When B1 PbTe is calculated with r2SCAN+rVV10, the volume is 34 Å³ per atom. Experimentally, it has a volume of 33.61 Å³/atom (298 K, diffraction).
We ran a search for hops corrected in HSE06 (with a learned potential, which alone relaxed some or all structures) on A-site-ordered perovskite LaMn₃Cr₄O₁₂ (ion: O, by: vacancy, directions: 1) and found that its migration barrier for O by vacancies along the easiest path, by HSE06 is 1.18 eV.
When Sc₅PS₄ (No. 71) is calculated with r2SCAN+rVV10, the density is 3.59 g/cm³, the energy above competing phases is 8 meV/atom, the cohesive energy is 5.78 eV/atom and the states at Fermi level is 0.47 per eV per atom.
When Cu₂BeSiTe₄ (No. 121) is calculated with HSE06, the magnetic moment is 0.0 μB per atom.
We ran r2SCAN+rVV10 on Dy₃NSe₃ (No. 62) and found that its density-of-states mass of the electrons is 0.66 mₑ, its density-of-states mass of the holes is 1.91 mₑ, its electrons' least distance to the next band, among the states near their edge is 0.20 eV, its electron mass in the lightest direction is 0.21 mₑ, its electron mass in the heaviest direction is 1.46 mₑ and its distance from the electrons' edge to the other spin's is 0.00 eV.
We ran r2SCANh on cassiterite (SnO₂) and found that its calculated least direct gap is 2.79 eV, its calculated band gap with spin-orbit coupling is 2.80 eV, its density is 6.98 g/cm³ and its energy above competing phases is -522 meV/atom. As measured, it has a band gap of 3.59 eV, a band gap of 3.7 eV (n-type) and a density of 6.99 g/cm³ (cassiterite, gem-quality mineral).
When the (31-1) surface of Sc2Ta2C3 (C2/m) is calculated with r2SCAN (remark: on (31−1), with the saddle 0.26 eV below the gas), the barrier to splitting gaseous NH3 in r2SCAN is 0.00 eV.
When alpha-AgSbS₂ (No. 15) is calculated with G0W0 with spin-orbit coupling, the calculated band gap is 2.0 eV. As measured, it has a band gap of 1.7 eV (miargyrite).
When BaIn₂P₂ (No. 194) is calculated with r2SCAN, the shear modulus is 35 GPa and the Young's modulus is 85 GPa.
When BeGeAsP (No. 9) is calculated with the study of doping limits (r2SCAN+rVV10, against HSE06's band edges), the n-type doping limit below the conduction-band bottom is 0.08 eV and the p-type doping limit above the valence-band top is -0.31 eV.
We ran r2SCAN on Ti₄N₅ (No. 87) (remark: −0.74 eV on another face) and found that its adsorption energy of OH by r2SCAN is -0.52 eV.
When WCrB (No. 62) is calculated with r2SCAN, the shear modulus is 194 GPa and the Young's modulus is 488 GPa.
When Sr₃Pt₂Cu (No. 62) is calculated with r2SCAN, the density is 7.39 g/cm³, the energy above competing phases is 16 meV/atom, the cohesive energy is 4.10 eV/atom and the states at Fermi level is 0.44 per eV per atom.
We ran LDA on Ti6C5 (C2/m) and found that its shear modulus is 179 GPa and its Young's modulus is 427 GPa.
When the (021) surface of AlSbI6 (C2/m) is calculated with r2SCAN+rVV10, the surface energy is 0.1 J/m².
When a neutral K vacancy in K3Au3Tl2 (Cmcm) is calculated with r2SCAN, the change of the net moment by a vacancy is 0.00 μB.
We ran r2SCAN, contact part on WFe₂ (No. 194) (element: Fe) and found that its contact hyperfine field at Fe is 24.3 T.
We ran r2SCAN on AgZn2GaSe4 (I-42m) and found that its volume is 24 Å³ per atom.
When GaV₃O₉ (No. 11) is calculated with derived from a search for surface states (r2SCAN) (remark: a learned potential puts a cut that couldn't be used 0.18 J/m² lower; the crystal distorts in a learned potential), the share of the crystal's semilocal gap that the face keeps is 92 %.
When a (001)-oriented MgHg₂Cd₂Te₅ surface (No. 119) is calculated with r2SCAN+rVV10, the semilocal electron affinity is 4.49 eV and the semilocal ionisation energy is 5.16 eV.
When Ba₂SnTe₃ (No. 62) is calculated with r2SCAN+rVV10, the shear modulus is 7 GPa and the Young's modulus is 19 GPa.
When Nb₃Mo (No. 223) is calculated with r2SCAN, the magnetic moment is 0.0 μB per atom.
We ran r2SCAN on a (113̄)-oriented SrPd₃Bi₂ surface (No. 12) and found that its surface energy is 0.7 J/m².
We ran r2SCAN on Ti₃Cu₂ (No. 129) and found that its formation energy is -0.1 eV per atom.
When ScCuPb (No. 186) is calculated with r2SCAN, the formation energy is -0.4 eV per atom.
We ran r2SCAN on K2NiF4-type Ba₂SnO₄ and found that its depth of the self-trapped hole's level is 1.43 eV and its hole self-trapping energy is 0.44 eV.
We ran r2SCAN+rVV10 on a neutral molybdenum vacancy defect in Mo₂Te₃Se (No. 187) and found that its change of the net moment by a vacancy is 1.53 μB.
When fergusonite HoTaO₄ (No. 15) is calculated with r2SCAN, the density is 9.39 g/cm³ and the energy above competing phases is -66 meV/atom.
We ran r2SCAN+rVV10 on Mo (Pm-3n) and found that its density is 10.10 g/cm³, its cohesive energy is 5.89 eV/atom and its states at Fermi level is 0.514 per eV per atom. As measured, Mo (A2, Im-3m) has a cohesive energy of 157.3 kcal/mol (heat of sublimation at 298 K). As measured, Mo (bcc, Im-3m) has a density of 10.22 g/cm³ (293 K).
When a (201)-oriented Y₂Ni₂In surface (No. 127) is calculated with r2SCAN, the adsorption energy of O by r2SCAN is -2.035 eV.
When Mg₇Hg₈Si₁₇As₃₂ (No. 82) (nonmagnetic calculation) is calculated with r2SCANh, the formation energy is -0.2 eV per atom.
We ran r2SCAN on VNi₄Pt₄ (No. 139) and found that its formation energy is -0.3 eV per atom.